Calculated properties

Formula	Symmetry	System	lab value	Functional	Remark	Result
VMoN2	P-3m1, no. 164	-	-	PET-OMat-S (machine-learned potential)	without LO-TO splitting	ω_max(Γ) 607 cm^-1
WMoO6	-	sheet, +1.2% biaxial strain in its plane	-	PBE	doubtful	shortest W–X distance (X in the first shell) 1.689 Å
theta-Al2O3	-	+2% (001) biaxial strain	-	PBEsol	-	energy relative to the unstrained structure 8.816 meV/atom; half-trace of the in-plane stress tensor (compression negative) 7.683 GPa
ordered Mo0.25W0.75S1.5Se0.5	Cm, no. 8	-0.8% [001] uniaxial strain	-	rev-vdW-DF2	doubtful	average electron effective mass 0.52 mₑ
Ge2HfN4	Pm, no. 6	+3% (010) biaxial strain	-	PBE	doubtful	hole effective mass (harmonic mean over directions) 1.109 mₑ
PdNiB2	Pmn21, no. 31	at the lattice parameters of FeNiB2	-	revTPSS	-	density of states N(E) averaged over approximately E_F ± 0.2 eV 0.329 states/eV per atom
Nb3WO8	Cmmm, no. 65	-2% (010) biaxial strain	-	r²SCAN	-	a-axis lattice constant 6.847 Å; cell length b 7.067 Å; lattice parameter c 5.584 Å; crystallographic density D_x 7.259 g cm⁻³; average nearest-neighbour interatomic distance 1.979 Å; shortest Nb–X distance (X in the first shell) 1.961 Å
InBaF3	Pm-3m	-	-	SevenNet-0 (machine-learned potential)	-	lowest Γ-point phonon frequency excluding acoustic modes (imaginary reported as negative) -235.8 cm^-1
Sn2ZrTiO6	P4mm	-	-	PBE	-	crystallographic density D_x 5.494 g cm⁻³; average nearest-neighbour interatomic distance 2.032 Å; a-axis lattice constant 3.937 Å; average of the 4 shortest interatomic distances from the Sn site 2.408 Å
ordered In0.5Ga0.5P0.375As0.625	P3m1, no. 156	-	-	PBE	-	calculated E_g 0.00 eV
Ge2Si	Imma, no. 74	-	-	r²SCAN	-	a-axis lattice constant 3.952 Å; cell length b 3.954 Å; lattice parameter c 16.75 Å; crystallographic density D_x 4.400 g cm⁻³; average nearest-neighbour interatomic distance 2.408 Å; shortest Ge–X distance (X in the first shell) 2.409 Å
Pt2Si	P63/mmc, no. 194	at 20 GPa	-	WC	-	density of states N(E) averaged over approximately E_F ± 0.2 eV 0.437 states/eV per atom
ZrTiS2Se2	-	sheet, +1% uniaxial strain in its plane, at right angles to a shortest lattice vector	-	PBEsol	-	energy relative to the unstrained structure 0.784 meV/atom; uniaxial membrane stress (negative in compression) 0.713 N/m
InGa2P3	Cm, no. 8	+2.25% axial strain along [100] at fixed cross-section	-	r²SCAN	-	hole effective mass (harmonic mean over directions) 0.269 mₑ
LuInSi2O7	C2, no. 5	-	-	PBEsol	-	elastic-constant Debye temperature T_D 483.4 K
berlinite (AlPO4)	P3121	-2.4% biaxial strain in the (11-20) plane, other dimensions held	-	r²SCAN	-	energy relative to the unstrained structure 5.630 meV/atom; half-trace of the in-plane stress tensor (compression negative) -2.478 GPa
SbAsP2	P1, no. 1	under +2.25% shear between [010] and [100]	-	PBE+D3(BJ)	-	energy relative to the unstrained structure 2.433 meV/atom; shearing stress 1.625 GPa
K3B2Nb3O12	P31m, no. 157	+2.4% (0001) biaxial strain	unstrained K3B2Nb3O12 (P31m): volume = 13.16 Å³/atom (diffraction)	SevenNet-l3i5 (machine-learned potential)	-	cell volume per atom 14.3 Å³/atom
ZrMoSe3Te	P3m1, no. 156	-2.4% (0001) biaxial strain	-	rev-vdW-DF2	-	calculated E_g 0.00 eV
ordered In0.75Ga0.25P0.75As0.25	R3m, no. 160	-	-	MACE-MPA-0+D3(BJ) (machine-learned potential)	-	cell volume per atom 25.2 Å³/atom
TaMoSe2Te2	P3m1, no. 156	-	-	r2SCAN+D3(BJ)	-	crystallographic density D_x 8.020 g cm⁻³; average nearest-neighbour interatomic distance 2.629 Å; a-axis lattice constant 3.493 Å; lattice parameter c 13.52 Å; average of the 6 shortest interatomic distances from the Mo site 2.640 Å
FeCoB2	P21/m, no. 11	+3% [001] uniaxial strain	-	revPBE	-	density of states N(E) averaged over approximately E_F ± 0.2 eV 0.629 states/eV per atom; spin polarization around the Fermi energy -65.61 %; max. atomic spin moment m_s 1.137 Bohr magnetons
TiOsP	P-62m, no. 189	-	-	AM05	doubtful: it includes the strain energy of another functional's geometry	heat of formation -0.92 eV per atom
SnSi7C5Ge3	Pm, no. 6	-	-	PBEsol	-	shortest Ge–X distance (X in the first shell) 2.273 Å; distance from Ge to its farthest first-shell neighbor 2.618 Å